First-principles data

With DFT (r2SCAN), we obtain for CaBePN3 (Pna21) a mean atomic volume of 9.9 Å3/atom.

With DFT (r2SCAN), we obtain for Li3AsF6 (C2/m) a D_calc of 2.99 g cm⁻³ and an energy relative to competing phases of 45 meV per atom.

With r2SCAN+rVV10, we obtain for Co2FeTi2Sb2 (P-4m2) a mean atomic volume of 15.1 Å3/atom.

With r2SCANh, we obtain for LiAuCl2 (R-3m) a computed bandgap energy of 3.91 eV.

Calculations on cubic perovskite MoBaO3 with DFT (r2SCAN) yield a formation energy of -2.64 eV/atom. Experimentally, it has a formation enthalpy of -1228 kJ/mol (cubic perovskite, powder, 298.15 K, oxygen bomb calorimetry).

Calculations on Zr5Ge3C (P6_3/mcm) with DFT-PBE yield a mean atomic volume of 17.9 Å3/atom.

Calculations on AgBaF6 (P-1) with DFT (r2SCAN) yield a D_calc of 5.17 g cm⁻³, an energy relative to competing phases of -48 meV per atom and a cohesive energy of 3.53 eV/atom.

Calculations on UScS3 (Cmcm) with DFT (r2SCAN) yield a max. atomic moment of 2.44 μB, a net magnetization of 0.00 T and an energetic preference for ferromagnetism over the lowest-lying alternative ordering of -16 meV per magnetic atom.

Calculations on NiNa2O2 (Cmc2_1) (without spin polarization) with r2SCAN+rVV10 yield a D_calc of 3.95 g cm⁻³ and a cohesive energy of 3.98 eV/atom.

Calculations on cubic TaKO3 with G0W0 from r2SCAN yield a computed difference between the direct and fundamental G0W0 band gaps without excitonic effects of 0.70 eV.

With r2SCAN+U, we obtain for Mn4Mg3CaO12 (Im-3) a net magnetic moment μ of 0.00 μB/atom.

Calculations on K2AgCuF6 (P21/c) with hybrid DFT (HSE06) yield an electronic band gap at the HSE06 level of 1.18 eV.

Calculations on Ni4Hf3Ge4 (Immm) with DFT (r2SCAN) yield a net magnetic moment μ of 0.00 μB/atom.

With hybrid DFT (HSE06), we obtain for PbClF (Fddd) a computed bandgap energy of 4.31 eV. Measurements on PbClF (P4/nmm) find a band gap of 5.2 eV (single crystal, reflection spectroscopy).

Calculations on BeSrAsF (P4/nmm) with DFT (r2SCAN) yield a shear elastic modulus of 42 GPa and an E of 105 GPa.

With G0W0 from r2SCAN, we obtain for natisite-type TiLi2SiO5 a minimum over k of E_c(k) − E_v(k) in r2SCAN-based G0W0 of 6.77 eV and an energy of the minimum direct gap above E_g in r²SCAN-based G₀W₀ of 0.35 eV.